Computed values

Measurements on unstrained Ti2O3 (R-3c) find a volume of 10.53 Å³/atom (diffraction). DFT (PBE) predicts that corundum-type titanium(III) oxide in #167 (+0.5% uniaxial strain parallel to [11-20]) has a V/N of 10.6 Å^3/atom.